Simulation summary

According to RPBE, ε-HfH2 (space group I4/mmm) (+1.6% biaxial strain in the (001) plane) has a volume of 9 Å³/atom. Experimentally, unstrained HfH2 (I4/mmm) has a volume of 8.79 Å³/atom (diffraction).

According to r2SCAN+D3(BJ), ordered Mg0.5Zn0.5O (space group No. 166) ((0001) plane strained biaxially by +3%) has a volume of 10 Å³/atom.

At the r2SCAN meta-GGA level, α-germanium monotelluride ((0001) plane strained biaxially by +2%) shows a volume of 28 Å³/atom. In experiments on unstrained GeTe (Fm-3m), the volume is 27.16 Å³/atom (diffraction).

According to DFT (PBEsol), rock-salt calcium selenide ((001) plane strained biaxially by +2%) has a volume of 26 Å³/atom.

At the DFT (PBE) level, chalcopyrite zinc tin arsenide shows a volume of 26 Å³/atom. Experimentally, ZnSnAs2 (I-42d) has a volume of 25.04 Å³/atom (diffraction).

At the r2SCAN meta-GGA level, NiAs-type SnCu (space group P63/mmc) shows a volume of 19 Å³/atom. In the lab, it shows a volume of 19.33 Å³/atom (diffraction).

At the DFT (PBEsol) level, HfRu3 (space group No. 221) shows a volume of 15 Å³/atom.

At the DFT (PBEsol) level, gallium sesquisulfide (space group No. 167) shows a volume of 18 Å³/atom. Experiment gives Ga2S3 (Cc) a volume of 21.34 Å³/atom (294 K, diffraction).

According to DFT (PBEsol), Ca4S3O (space group No. 221) has a volume of 20 Å³/atom.

According to DFT (PBEsol), CaZnO2 (space group No. 141) has a volume of 12 Å³/atom.

According to PW91, titanium mononitride has a volume of 10 Å³/atom. Measurements on it find a volume of 9.49 Å³/atom (diffraction).

At the DFT (PBEsol) level, Ga2Ge (space group No. 140) shows a volume of 19 Å³/atom.

According to r2SCAN meta-GGA, rock-salt zirconium monocarbide (space group No. 225) has a volume of 13 Å³/atom. Experimentally, ZrC (Fm-3m) has a volume of 12.98 Å³/atom (298 K, diffraction).

According to SCAN, wurtzite beryllia (pressure: 5 GPa) has a volume of 7 Å³/atom. Experiment gives BeO (P63mc) at ambient pressure a volume of 6.90 Å³/atom (diffraction).

At the PET-OMAD-S+D3(BJ) (machine-learned potential) level, LiC (space group No. 71) shows a volume of 11 Å³/atom. Experimentally, it has a volume of 11.99 Å³/atom (diffraction).

According to non-SCC DFTB (tight binding), stishovite (SiO2) (space group P42/mnm) (-2% uniaxial strain along [110]) has a volume of 7 Å³/atom. As measured, unstrained SiO2 (P42/mnm) has a volume of 7.79 Å³/atom (diffraction).

At the PET-OMat-S (machine-learned potential) level, Rb2PdC2 (space group No. 164) shows a volume of 27 Å³/atom. Measurements on it find a volume of 26.30 Å³/atom (diffraction).

At the DFT (PBEsol) level, fluorite-type cobalt disilicide (-3% strain applied along the [001] axis) shows a volume of 12 Å³/atom. In the lab, unstrained CoSi2 (Fm-3m) shows a volume of 12.87 Å³/atom (diffraction).

According to DFT (PBEsol), NbRe2 (space group No. 139) has a volume of 16 Å³/atom.

At the DFT (PBEsol) level, epsilon-Ti2N (space group P42/mnm) (+3.6% biaxial strain in the (001) plane) shows a volume of 13 Å³/atom. As measured, unstrained Ti2N (P42/mnm) has a volume of 12.37 Å³/atom (diffraction).

According to DFT-LDA, Y3PbC (space group No. 221) has a volume of 22 Å³/atom.

According to DFT (PBEsol), RuCoSi (space group No. 216) has a volume of 13 Å³/atom.

At the DFT (PBEsol) level, Ir2RhPt (space group No. 99) shows a volume of 14 Å³/atom.

At the DFT (PBE) level, Ru2RhNi (space group No. 156) shows a volume of 13 Å³/atom.

According to r2SCAN meta-GGA, Ge3C (space group No. 115) has a volume of 17 Å³/atom.

According to DFT (PBEsol), lanthanum sesquisulfide (space group No. 164) has a volume of 26 Å³/atom. As measured, La2S3 (Pnma) has a volume of 25.78 Å³/atom (diffraction).

According to r2SCAN meta-GGA, rock-salt scandium mononitride has a volume of 11 Å³/atom. In the lab, ScN (Fm-3m) shows a volume of 11.39 Å³/atom (diffraction).

At the DFT-LDA level, half-Heusler ScNiSb (-2.4% strain applied along the [001] axis) shows a volume of 17 Å³/atom.

According to CHGNet 0.3.0 (machine-learned potential), PtCoO2 (space group R-3m) has a volume of 11 Å³/atom.

According to PET-OMAD-S (machine-learned potential), MgGeS3 (space group No. 148) has a volume of 19 Å³/atom.

According to DFT (PBEsol), AlBN2 (space group No. 115) has a volume of 8 Å³/atom.

At the PET-OMat-S (machine-learned potential) level, marcasite-type RuAs2 (space group Pnnm) shows a volume of 17 Å³/atom. In the lab, it shows a volume of 16.61 Å³/atom (diffraction).